How well do first-principles methods describe Ca4Ir8P7 (P21/m)?

Volume. Calculations give 16.84 Å³/atom with r2SCAN. Experiment gives 16.81 Å³/atom (diffraction).